DFT results

monoclinic aluminum niobate by HSE06 hybrid DFT → calculated band gap 5.22 eV
NaCaCu2H6 (space group Fm-3m) by r2SCAN meta-GGA → bulk modulus 78 GPa
beryllium chromite (space group Pnma), temperature: 600 by Boltzmann equation in PET-OMat, on a structure that the potential relaxed and DFT didn't → mean lattice thermal conductivity at 600 K by the Boltzmann equation in a learned potential 18.10 W/(m K), lattice thermal conductivity in its best direction at 600 K by the Boltzmann equation in a learned potential 19.76 W/(m K), lattice thermal conductivity in its worst direction at 600 K by the Boltzmann equation in a learned potential 15.64 W/(m K), ratio of the best direction's lattice thermal conductivity to the worst's at 600 K by the Boltzmann equation in a learned potential 1.26, mean lattice thermal conductivity with one isotope of each element at 600 K by the Boltzmann equation in a learned potential 18.20 W/(m K), mean width of the phonons, as a share of their frequency, at 600 K by the Boltzmann equation in a learned potential 1.11 %
Na2Li2CaBi2 (space group R-3m) by HSE06+D3 → volume 24.1 Å³ per atom
Ni10Si3O16 (space group R-3m) by r2SCAN meta-GGA → magnetic moment 0.00 μB per atom
Co5FeW3Ti3CaNa2As9 (space group Cm), (10-1) facet, spin polarisation off by r2SCAN meta-GGA (remark: may be polar) → surface energy 1.36 J/m²
barium hexafluoronickelate(IV) (space group R-3m), element: F by an NMR calculation (GIPAW in r2SCAN-L, calibrated on measured shifts) → mean shift of ¹⁹F -196 ppm
AlNbZrHf (space group Amm2), (011) facet by r2SCAN meta-GGA → surface energy 1.88 J/m²
GaFe4Ti2As (space group P4/mmm) by r2SCAN meta-GGA → magnetic moment 0.00 μB per atom
Fe2SrO4 (space group Pca2_1) by r2SCAN meta-GGA → density 4.35 g/cm³, energy above competing phases 13 meV/atom, cohesive energy 5.36 eV/atom
HfSe (space group P-6m2) by r2SCAN meta-GGA → spin polarisation of the current, negative for the minority spin 0.00 %, lowest plasma frequency of any direction 0.88 eV, highest plasma frequency of any direction 1.18 eV, resistivity times mean free path 208.4 10⁻¹⁶ Ω m², resistivity times mean free path, along the best axis 178.1 10⁻¹⁶ Ω m², resistivity times mean free path, along the worst axis 227.7 10⁻¹⁶ Ω m²
sodium zirconate (space group C2/m), spin polarisation off by r2SCAN+U → formation energy -2.88 eV per atom; vs measured: Na2ZrO3 (C2/c): formation enthalpy -1686 kJ/mol (powder, 298.15 K, hydrofluoric-acid solution calorimetry)
TaAl2LiN4 (space group Pmn2_1), (120) facet by r2SCAN meta-GGA → surface energy 1.92 J/m²
Sn5Ba3KSbO16 (space group P2_1/m) by r2SCAN meta-GGA → bulk modulus 89 GPa
chalcopyrite zinc silicon arsenide (space group I-42d) by G0W0 from r2SCAN (with r2SCAN's spin-orbit coupling added) → calculated least direct gap by G0W0 with spin-orbit coupling 1.85 eV, calculated excess of the least direct gap over the band gap by G0W0 with spin-orbit coupling 0.00 eV
gallium oxychloride (space group Pca2_1) by HSE06+D3 → magnetic moment 0.00 μB per atom